First-principles data

## CsSnClI2 in P4/mmm
GGA-PBE results
volume: 44.9 Å³ per atom

## cubic cesium germanium chloride in Pm-3m
rev-vdW-DF2 results
volume: 29.7 Å³ per atom

## Ga3Al2As4Sb in R3m
GFN1-xTB (tight binding) results
volume: 24.0 Å³ per atom

## Mg5S3Se2 in R3m
r2SCAN meta-GGA results
volume: 24.0 Å³ per atom

## Sc2LaAlO6 in R3, at 12 GPa
MACE-MPA-0 (machine-learned potential) results
volume: 11.4 Å³ per atom

## VCrB7C in Pm, +0.75% biaxial strain in the (001) plane
MACE-MPA-0 (machine-learned potential) results
volume: 7.6 Å³ per atom

## InGaN2 in P3m1, at a pressure of 8 GPa
PBE+D3(BJ) results
volume: 13.0 Å³ per atom

## CSi9 in R3m
PET-OMAD-S (machine-learned potential) results
volume: 18.0 Å³ per atom

## B2 ScRu, at a pressure of 4 GPa
TPSS results
volume: 15.9 Å³ per atom
experiment: ScRu (Pm-3m) at ambient pressure: volume 16.43 Å³/atom (diffraction)

## ScAlN2 in P3m1, (0001) plane strained biaxially by +1.5%
PET-OMAD-S (machine-learned potential) results
volume: 12.3 Å³ per atom

## PdNiGeSi in Pmn21, (100) plane strained biaxially by -1%
GGA-PBE results
volume: 14.4 Å³ per atom

## Sn2SiGeO8 in Immm
rigid-ion Morse (force field) results
volume: 10.4 Å³ per atom